Compound; Symmetry; Case; experiment; Theory; Remark; Result
RbKMoCl4Br2; C2; -1.2% uniaxial strain along [001]; -; r²SCAN; -; volume 29.4 Å³ per atom
Ir8Ag; I4/mmm; -; -; PBEsol; -; lowest optical phonon at the zone centre (negative if imaginary) -75.74 cm⁻¹
Mg2AuAlTe4; I-42m; -; -; MACE-MPA-0 (machine-learned potential); -; "elastic constant C44 16.03 GPa; Poisson's ratio (Hill average) 0.368; longitudinal speed of sound in a polycrystal 3.363 km/s; transverse speed of sound in a polycrystal 1.537 km/s; elastic Debye temperature 161.2 K"
BeMnS2; I-42d; at 1.5 GPa; -; r²SCAN; -; "onset of strong absorption (10 per μm) 3.023 eV; reflectance at 589 nm 20.43 %; refractive index at 589 nm 2.650; extinction coefficient at 589 nm 0.000; refractive index at 193 nm 2.398; extinction coefficient at 193 nm 1.335"
K3NiO2; P4_2/mnm; -3% biaxial strain in the (110) plane; -; r²SCAN; -; net moment 0.17 μB per atom
Lu4NO3; Pm-3m; -; -; SevenNet-l3i5 (machine-learned potential); -; "shear modulus (Hill average) 77.59 GPa; Young's modulus (Hill average) 207.4 GPa; elastic constant C11 334.3 GPa; elastic constant C12 150.3 GPa; elastic constant C44 69.25 GPa; Poisson's ratio (Hill average) 0.337"
Bi2STeH2; P-3m1; -; -; LDA; -; volume 18.4 Å³ per atom
AgAlHBr3; P1; -; -; PET-MAD-S 1.6 (machine-learned potential); -; energy of formation -0.83 eV per atom
ordered Nb2.5Ta0.5W2; P4/mmm; -; -; HSE06; -; bulk modulus 234 GPa
Al2PbZrO6; R3; -; -; PBEsol; -; volume 10.7 Å³ per atom
alpha-ThSi2-type LaSi2; I4_1/amd; -; -; PBEsol+U; -; density of states within about 0.2 eV of the Fermi level 0.512 states/eV per atom
Hf5MoRu4; P4/mmm; -; -; HSE06; -; volume 17.1 Å³ per atom
Cs4RbAuO2Se; P4/mmm; -; -; PBEsol; -; energy of formation -1.06 eV per atom
SiO2; Ama2; at 16 GPa; SiO2 (P3221) at ambient pressure: volume 12.56 Å³/atom (diffraction); non-SCC DFTB (tight binding); -; volume 10.1 Å³ per atom
Ti2GaC MAX phase; -; -3% biaxial strain in the (11-20) plane; -; SevenNet-0 (machine-learned potential); -; volume 13.3 Å³ per atom
Sc2MnCdC; P4/mmm; -; -; r²SCAN; -; energy of formation -0.51 eV per atom
NbV2S2Se4; P3m1; spins alternating (11-20) planes; -; rev-vdW-DF2; -; largest spin moment on one atom 0.000 μB
SnCd3SeTe3; R3m; -; -; PBEsol; doubtful: the gap is so narrow that the bands may be inverted; mean electron mass 0.12 electron masses
ZnMoSe4; P2/c; -; -; PET-OMAD-S (machine-learned potential); -; energy of formation -0.23 eV per atom
IrCu4Ag; P3m1; +3% uniaxial strain along [11-20]; -; AM05; doubtful: the average over energy may be far from the value at the Fermi level itself, and can even change the other way; density of states within about 0.2 eV of the Fermi level 0.544 states/eV per atom
α-PbO2-type MgH2; -; -; -; r²SCAN; -; elastic Debye temperature 767.6 K
MgCd2Sc6Pb3; C2/m; -; -; mBEEF; -; density of states within about 0.4 eV of the Fermi level 0.912 states/eV per atom
Al3GaBP5; Cm; +2% uniaxial strain along [001]; -; r²SCAN; -; volume 18.6 Å³ per atom
BaBF5; Pmn2_1; -; -; SevenNet-0 (machine-learned potential); without LO-TO splitting; top optical phonon 1113 cm⁻¹
MnPt9Au2; P4/mmm; -; -; PBEsol; -; "density of states within about 0.4 eV of the Fermi level 0.979 states/eV per atom; spin polarisation near the Fermi level 8.23 %; largest spin moment on one atom 3.662 μB"
ordered AlAs0.375Sb0.625; R3m; -; -; MVS; -; calculated band gap 1.36 eV
Kr; Fm-3m; -; "a = 5.72 Å (fcc, 58 K); Kr (solid, Fm-3m): density 2823 kg/m³ (117 K)"; HSE06+D3; -; "density 2.488 g/cm³; mean distance to the nearest neighbour 4.293 Å; lattice constant a 6.071 Å; mean distance from the Kr site to its 12 nearest neighbours 4.293 Å"
ordered Hf0.8Zr0.2S1.8Se0.2; P3m1; -; -; HSE06+D3; -; "calculated smallest direct gap 1.858 eV; hole mass (harmonic mean over directions) 0.318 m_e"
MgScTa; I4mm; -; -; PBEsol; -; bulk modulus 77 GPa
MoCr2Ge; Ama2; at 9 GPa; -; revTPSS; -; density of states within about 0.2 eV of the Fermi level 0.674 states/eV per atom
In2Al3N5; C2/m; +2% biaxial strain in the (001) plane, other dimensions held; -; PBEsol; -; "hole mass (harmonic mean over directions) 0.584 m_e; energy relative to the unstrained cell 12.07 meV/atom; mean in-plane stress, positive in tension 9.359 GPa"
SrMg5Pb2O; Cm; -; -; r²SCAN; -; density of states within about 0.2 eV of the Fermi level 0.227 states/eV per atom